First-principles data

| formula | symmetry | system | theory | remark | result | expt. |
|---|---|---|---|---|---|---|
| hexagonal RbY2TlS4 | P-6m2, no. 187 | - | vdW-DF-C09 | - | hole effective mass m_h* harmonically averaged over directions 0.908 m0 | - |
| PdNiIn2 | Fm-3m | - | OFR2 | - | E_f -0.30 eV per atom | - |
| MgZnO2 | P4/nmm | -3% biaxial strain in the (001) plane | rigid-ion Morse (force field) | - | cell volume per atom 9.0 A^3/atom | - |
| BaSr2CaPt | P4/mmm | - | MACE-MPA-0 (machine-learned potential) | - | min. optical phonon freq. at Γ (imag. as negative) 32.53 cm-1 | - |
| trigonal ordered Mg0.5Zn0.5Se | P3m1, no. 156 | uniaxial strain ∥ [0001]: -1% | B1WC | - | computed smallest valence-to-conduction band gap at the same k-point 2.632 eV | - |
| cubic Ba3MgO | Pm-3m, no. 221 | +2% (001) biaxial strain | hybrid DFT (HSE06) | without LO-TO splitting | ω_max(Γ) 160 cm-1 | - |
| Cs3Bi3Te2SSe3 | Cm | - | DFT (LDA) | doubtful: it includes the strain energy of another functional's geometry | E_f -0.72 eV per atom | - |
| HfZrBr5Cl | Cm | - | rVV10 | - | cell volume per atom 29.8 A^3/atom | - |
| ScSnIO6 | P312 | +2.4% biaxial strain in the (0001) plane, other dimensions held | DFT-PBEsol | without LO-TO splitting | ω_max(Γ) 602 cm-1 | - |
| FeB-type HfSi | - | - | DFT (r2SCAN) | - | crystallographic density D_x 10.14 g/cm^3; average nearest-neighbour interatomic distance 2.578 angstrom; length of lattice vector a 6.863 angstrom; length of lattice vector b 3.775 angstrom; lattice constant c 5.225 angstrom; average distance between Si and its 9 nearest neighbours 2.681 angstrom | density = 10.27 g/cm³ (FeB type), a = 6.889, b = 3.772, c = 5.223 Å (diffraction, on the paper's own axes) |
| tetragonal TaCo4Al5 | P4/mmm, no. 123 | - | DFT-PBEsol | - | bulk modulus 186 GPa | - |
| Sr2CaSbBr2Cl | P4/mmm | - | DFT (r2SCAN) | - | E_f -2.11 eV per atom | - |